First-principles data

Task: estimate the HSE03 result for Cu2 O2 Sr1 (space group I4_1/amd).
Answer: calculated band gap 3.0 eV
As measured, it has an optical gap of 3.34 eV (at an unstated temperature, by spectroscopic ellipsometry, on a polycrystal).

Q: What does hybrid DFT (HSE06) give for Mg2 S7 Zn5 (space group R3m) (keeping the Mg2Cd5S7 lattice)?
A: The calculated band gap is 2.6 eV.

Task: estimate the DFT (r2SCAN) result for In1 Rb2 Sr1 (space group P4/mmm).
Answer: calculated band gap 0.0 eV

Task: estimate the PBEsol+DMFT result for Co1 Re1 Rh1 Si1 (space group F-43m) (keeping the MnRhCoSi lattice).
Answer: calculated band gap 0.0 eV

Task: estimate the HSE03 result for MoAu (space group Pmmn) (on the lattice of TaAu).
Answer: calculated band gap 0.0 eV

Q: What does HSEsol+SOC give for zirconium digermanide (ZrGe2) (space group Fddd)?
A: The calculated band gap is 0.0 eV.
In the lab, ZrGe2 (oC12 (ZrSi2), Cmcm) shows a band gap of 0 eV (a metal, no gap).

Q: What does r2SCAN+rVV10 give for S1 Se1 Si1 (space group Ima2)?
A: The calculated band gap is 2.5 eV.

Task: estimate the HSE12s+SOC result for Co1 Nb1 Ta1 (space group Fmmm).
Answer: calculated band gap 0.0 eV

Task: estimate the DFT (PBEsol) result for Co1 Cu1 Ru1 Ti1 (space group F-43m).
Answer: calculated band gap 0.0 eV

Task: estimate the hybrid DFT (HSE06) result for Al1 C2 O6 Rb1 (space group R-3).
Answer: calculated band gap 6.8 eV

Q: What does DFT (LDA) give for lithium thiogallate (LiGaS2) (space group I-42d)?
A: The calculated band gap is 3.0 eV.
In the lab, LiGaS2 (Pna21) shows an optical gap of 4.02 eV (at 80 K, from a Tauc plot of absorption, on a single crystal).

Q: What does DFT (r2SCAN) give for Au1 Li1 Pb1 Te2 (space group P2/c)?
A: The calculated band gap is 1.1 eV.